{"formula": "W3Nb2", "sg": "No. 166", "xc": "optB86b-vdW", "volume [Å³/atom]": 16.6}
{"formula": "beta-elemental tin", "sg": "No. 141", "case": "external pressure of 3 GPa", "experimental value": "Sn (I41/amd) at ambient pressure: volume = 27.06 Å³/atom (298 K, diffraction)", "xc": "PBE+D3(BJ)", "volume [Å³/atom]": 26.4}
{"formula": "fluorite CdF2", "sg": "Fm-3m", "experimental value": "volume = 13.03 Å³/atom (diffraction)", "xc": "PBEsol", "volume [Å³/atom]": 13.0}
{"formula": "YScCu2", "sg": "Fm-3m", "xc": "PBEsol", "volume [Å³/atom]": 18.4}
{"formula": "Ta3TiC4", "sg": "Cmmm", "xc": "SevenNet-l3i5 (machine-learned potential)", "volume [Å³/atom]": 11.0}
{"formula": "LiF", "sg": "Fm-3m", "case": "at 6 GPa", "experimental value": "LiF (Fm-3m) at ambient pressure: volume = 8.17 Å³/atom (diffraction)", "xc": "PBE+D3(BJ)", "volume [Å³/atom]": 7.4}
{"formula": "LiI", "sg": "Fm-3m", "case": "at 0.5 GPa", "experimental value": "LiI (Fm-3m) at ambient pressure: volume = 27.00 Å³/atom (diffraction)", "xc": "PET-OMAD-S (machine-learned potential)", "volume [Å³/atom]": 25.1}
{"formula": "cubic mercury difluoride", "case": "external pressure of 6 GPa", "experimental value": "HgF2 (Fm-3m) at ambient pressure: volume = 14.17 Å³/atom (diffraction)", "xc": "r2SCAN", "volume [Å³/atom]": 13.6}